Computed values

Crystal  Symmetry  System  Functional  V/N [Å3/atom]  measured
trigonal SrCa2Sb2  P-3m1  -  PET-OMat-S+D3(BJ) (machine-learned potential)  35.0  -
monoclinic Na2TlInBr4  P2/m  -  r²SCAN  31.4  -
Ti2CSi MAX phase  -  -  mBEEF  12.7  -
rhombohedral Ca2Zn3O5  R3m  -  rigid-ion Morse (force field)  14.2  -
rhombohedral SnAs2Te4  R-3m  -  rVV10  30.6  -
Na4Li2PSb  Amm2  -  r²SCAN  23.9  -
ZrNb2Mo  Cmmm  -  PBEsol  17.9  -
Li2O  Fm-3m  -4.5% biaxial strain in the (110) plane  WC  7.7  unstrained Li2O (Fm-3m): volume 8.18 Å³/atom (diffraction)
rhombohedral YCuSTe  R-3m  -  LDA  22.2  -
Ta3NbW4  P4/mmm  -  HSE06  16.7  -
Sr2Ir3Ge  R-3m  -  r²SCAN  19.1  -
trigonal Zr2PdPt3Al2  P3m1  -  HSE06  17.0  -